First-principles data

At the DFT-r2SCAN level, paramontroseite VO₂ shows a ΔEf of -2.57 eV atom⁻¹. In experiments on V2O4 (P21/c), the formation enthalpy is -342 kcal/mol (298 K).
At the DFT-r2SCAN level, La3Sn (Pm-3m) shows a ΔEf of -0.56 eV atom⁻¹.
At the DFT-r2SCAN level, GaPt (P4/mmm, No. 123) shows a ΔEf of -0.49 eV atom⁻¹. As measured, GaPt (P213) has a formation enthalpy of -0.594 eV per atom (give or take 0.024, by direct synthesis calorimetry).
According to DFT-r2SCAN, Mg7Pd2Ga2 (C2/m) has a ΔEf of -0.38 eV atom⁻¹.
According to DFT-r2SCAN, V₄TlO₁₀ (C2/m, No. 12) has a ΔEf of -2.40 eV atom⁻¹.
According to DFT-r2SCAN, IrAl₂O₆ (P321, No. 150) has a ΔEf of -2.10 eV atom⁻¹.
According to DFT-r2SCAN, Li7Mo12S16 (P1) has a ΔEf of -1.05 eV atom⁻¹.
At the DFT-r2SCAN level, KC3O4N3 (P21/m) shows a ΔEf of -0.50 eV atom⁻¹.
At the DFT-r2SCAN level, MoZrHf₁₄O₃₂ (P1, No. 1) shows a ΔEf of -3.68 eV atom⁻¹.
According to DFT-r2SCAN, SnTi₃Ca₄Si₄O₂₀ (P-1, No. 2) has a ΔEf of -3.18 eV atom⁻¹.
According to DFT-r2SCAN, MnCuO₃ (P-1, No. 2) has a ΔEf of -1.50 eV atom⁻¹.
At the DFT-r2SCAN level, Ti2Ge (P63/mmc) shows a ΔEf of -0.61 eV atom⁻¹.